r²SCAN gives Hf2ZrCo [Cmc21] (-1.6% uniaxial strain along [100]) a unit cell dimension a of 3.146 Å, a length of lattice vector b of 10.76 Å, a cell length c of 9.072 Å, a crystallographic density D_x of 10.97 g/cc, a mean nearest-neighbour (NN) spacing of 2.561 Å and a shortest bond length from Zr to its first coordination sphere of 2.557 Å.
HSE06 predicts that orthorhombic Sc3InGaN5 [Imm2] (-1.5% isotropic strain within the (001) plane) has a unit cell dimension a of 3.113 Å, a length of lattice vector b of 4.451 Å, a cell length c of 15.89 Å, a crystallographic density D_x of 5.876 g/cc, a mean nearest-neighbour (NN) spacing of 2.187 Å and a shortest bond length from Ga to its first coordination sphere of 2.129 Å.
r2SCAN+rVV10 gives orthorhombic Al3Ga4N4P3 [Imm2] (+1.5% [010] uniaxial strain) a unit cell dimension a of 3.476 Å, a length of lattice vector b of 3.530 Å, a cell length c of 33.38 Å, a crystallographic density D_x of 4.126 g/cc, a mean nearest-neighbour (NN) spacing of 2.084 Å and a shortest bond length from P to its first coordination sphere of 2.279 Å.
r²SCAN gives Zr3CrSe6 [R-3] a unit cell dimension a of 6.501 Å, a cell length c of 19.15 Å, a crystallographic density D_x of 5.681 g/cc and a mean nearest-neighbour (NN) spacing of 2.669 Å.
r²SCAN predicts that orthorhombic La4Ir3Zn [Pmm2] (+1.5% [100] uniaxial strain) has a unit cell dimension a of 4.096 Å, a length of lattice vector b of 4.429 Å, a cell length c of 10.95 Å, a crystallographic density D_x of 10.01 g/cc, a mean nearest-neighbour (NN) spacing of 2.846 Å and a shortest bond length from La to its first coordination sphere of 2.819 Å.
rVV10 predicts that rhombohedral C3H12InN [R3m] (remark: doubtful) has a unit cell dimension a of 8.891 Å and a cell length c of 7.709 Å.
r²SCAN gives ZnV2Se4 [C2/m] (+0.5% biaxial strain in the (001) plane) a unit cell dimension a of 13.77 Å, a length of lattice vector b of 3.468 Å, a cell length c of 6.114 Å, a crystallographic density D_x of 6.137 g/cc, a mean nearest-neighbour (NN) spacing of 2.504 Å and a shortest bond length from Se to its first coordination sphere of 2.450 Å.
r²SCAN gives rhombohedral In6GaP4As3 [R3m] a unit cell dimension a of 4.193 Å, a cell length c of 71.99 Å, a crystallographic density D_x of 5.034 g/cc and a mean nearest-neighbour (NN) spacing of 2.544 Å.
r²SCAN predicts that InGa4AlN6 [P3] (-1% uniaxial strain along [0001]) has a unit cell dimension a of 5.613 Å, a cell length c of 5.183 Å, a crystallographic density D_x of 5.926 g/cc, a mean nearest-neighbour (NN) spacing of 1.933 Å, a shortest bond length from In to its first coordination sphere of 2.139 Å and a maximum first-shell bond length around indium of 2.169 Å.
GGA-PBEsol predicts that rhombohedral Tl3AsTe3 [R3m] has a unit cell dimension a of 10.44 Å, a cell length c of 7.115 Å, a crystallographic density D_x of 7.940 g/cc and a mean nearest-neighbour (NN) spacing of 2.935 Å.
r2SCAN+D3(BJ) gives monoclinic AgNCO [P21/m] a unit cell dimension a of 3.295 Å, a length of lattice vector b of 6.150 Å, a cell length c of 5.610 Å, a crystallographic density D_x of 4.384 g/cc and a mean nearest-neighbour (NN) spacing of 1.422 Å. Measurements on it find a = 5.474, b = 6.378, c = 3.417 Å (neutron powder diffraction, on the paper's own axes) and a density of 4 g/cm³ (cyanate).
r²SCAN predicts that Pd5AuBi4 [Immm] (at 2 GPa) has a unit cell dimension a of 3.864 Å, a length of lattice vector b of 8.716 Å, a cell length c of 12.43 Å, a crystallographic density D_x of 12.41 g/cc, a mean nearest-neighbour (NN) spacing of 2.794 Å and a shortest bond length from Pd to its first coordination sphere of 2.737 Å.